Pb₈TeSSe₆ in P2/m by rev-vdW-DF2 (remark: doubtful: it includes the strain energy of another functional's geometry) => formation energy per atom -0.6 eV atom⁻¹
PbSn₄Se₅ in I4/mmm by DFT (PBE) => formation energy per atom -0.5 eV atom⁻¹
HfSn₂S₅Se in Cm by r2SCAN+D3(BJ) => formation energy per atom -0.9 eV atom⁻¹
Sc₃GaB₅Al₃N₁₂ in P31m by optB86b-vdW (remark: doubtful: it includes the strain energy of another functional's geometry) => formation energy per atom -1.0 eV atom⁻¹
ilmenite-type LiTaO3 in R-3 by r2SCAN+D3(BJ) => formation energy per atom -2.9 eV atom⁻¹; vs measured: LiTaO3 (rhombohedral, R3c): formation enthalpy = -1416 kJ/mol (powder, 298 K, oxide melt solution calorimetry with thermochemical cycle)
BaSrCeSnO₆ in Pmmm by MACE-MPA-0 (machine-learned potential) => formation energy per atom -2.8 eV atom⁻¹
Sc₂AlIn₃N₆ in Cm by PET-MAD-S 1.6+D3(BJ) (machine-learned potential) => formation energy per atom -1.0 eV atom⁻¹
Ta₂WMoAl₁₂ in Pmmm by AM05 (remark: doubtful: it includes the strain energy of another functional's geometry) => formation energy per atom -0.2 eV atom⁻¹
GaAl₄P₄As in R3m by PET-MAD-S 1.6+D3(BJ) (machine-learned potential) => formation energy per atom -0.6 eV atom⁻¹
MoSeS, sheet by DFT (PBE) (remark: doubtful: it includes the strain energy of another functional's geometry) => formation energy per atom -0.8 eV atom⁻¹
Cu₂TlSe₂ in I4/mmm by DFT (PBE) (remark: doubtful: it includes the strain energy of another functional's geometry) => formation energy per atom -0.2 eV atom⁻¹; vs measured: formation enthalpy = -118.6 kJ/mol (298 K, EMF of cells with a Cu+ solid electrolyte)
CdScInSe₄ in P222 by DFT (PBEsol) => formation energy per atom -0.8 eV atom⁻¹
MgSeO4 in Cmcm by MACE-MPA-0 (machine-learned potential) => formation energy per atom -1.6 eV atom⁻¹; vs measured: MgSeO4 (phase not stated): formation enthalpy = -968.51 kJ/mol (298 K)
Au₂AgSn in Cmcm by DFT (PBEsol) => formation energy per atom -0.1 eV atom⁻¹
HfSn2S4Se2 in Cm by DFT-LDA (remark: doubtful: it includes the strain energy of another functional's geometry) => formation energy per atom -0.8 eV atom⁻¹
Ta3Mo2 in Fmmm by DFT (PBEsol) => formation energy per atom -0.1 eV atom⁻¹
zinc-blende gallium phosphide in F-43m by r2SCAN meta-GGA (remark: doubtful: it includes the strain energy of another functional's geometry) => formation energy per atom -0.5 eV atom⁻¹; vs measured: formation enthalpy = -101 kJ/mol
Na₂MgC₂O₆ in R-3 by WC (remark: doubtful: it includes the strain energy of another functional's geometry) => formation energy per atom -1.9 eV atom⁻¹
HfZr₂N₃ in Immm by r2SCAN meta-GGA => formation energy per atom -2.0 eV atom⁻¹
Mg₄ZnO₅ in C2/m by DFT (PBEsol) => formation energy per atom -2.5 eV atom⁻¹
Ta2Se3S2 in C2/m by MACE-MPA-0 (machine-learned potential) (remark: doubtful: it includes the strain energy of another functional's geometry) => formation energy per atom -0.7 eV atom⁻¹
tetragonal BaNi₂As₂ in I4/mmm by PET-OMat-S (machine-learned potential) => formation energy per atom -0.6 eV atom⁻¹
Fe₃Co₃PdPt₂Ni₃ in Pm by r2SCAN meta-GGA (remark: doubtful: it includes the strain energy of another functional's geometry) => formation energy per atom -0.1 eV atom⁻¹
MgZnPI in P3m1 by DFT (PBE) (remark: doubtful: it includes the strain energy of another functional's geometry) => formation energy per atom -0.5 eV atom⁻¹
Lu₂MgS₄ thiospinel by PBE+D3(BJ) => formation energy per atom -2.0 eV atom⁻¹
ε-Ag₃Sn in Pmmn by r2SCAN meta-GGA (remark: doubtful: it includes the strain energy of another functional's geometry) => formation energy per atom 0.0 eV atom⁻¹; vs measured: formation enthalpy = -16.8 kJ/mol (298 K)
HfZrS4 in C2/m by optB88-vdW (remark: doubtful: it includes the strain energy of another functional's geometry) => formation energy per atom -1.8 eV atom⁻¹
TaWN2 in P-6m2 by DFT (PBE) (remark: doubtful: it includes the strain energy of another functional's geometry) => formation energy per atom -0.8 eV atom⁻¹
HfGeTe₄ in Cmc2₁ by DFT (PBE) => formation energy per atom -0.5 eV atom⁻¹
ilmenite cobalt titanate by r2SCAN meta-GGA (remark: doubtful: it includes the strain energy of another functional's geometry) => formation energy per atom -2.5 eV atom⁻¹; vs measured: formation enthalpy = -291.5 kcal/mol (298 K)
chalcopyrite InGaP₂ in I-42d by DFT (PBE) (remark: doubtful: it includes the strain energy of another functional's geometry) => formation energy per atom -0.3 eV atom⁻¹
Co₃NiSi₈ in Pm-3m by PET-OMat-S (machine-learned potential) => formation energy per atom -0.4 eV atom⁻¹